Simulation summary

When unstrained Ca2SiO4 (P21/c) is measured, the volume is 14.02 Å³/atom (298 K, diffraction). rigid-ion Morse (force field) gives K2NiF4-type dicalcium silicate ((100)-plane biaxial strain: +3%) a volume of 11 Å³/atom.

Experiment gives BiBaSe3 (P212121) a volume of 30.14 Å³/atom (diffraction). PET-OMat-S (machine-learned potential) predicts that BiBaSe₃ in C2/m, #12 has a volume of 36 Å³/atom.

MACE-MPA-0+D3(BJ) (machine-learned potential) predicts that SrS2O6 in R3 has a volume of 19 Å³/atom.

As measured, HfO2 (P21/c) at ambient pressure has a volume of 11.53 Å³/atom (diffraction). PET-OMAD-S (machine-learned potential) predicts that HfO2 in P42/nmc (at 7.5 GPa) has a volume of 10 Å³/atom.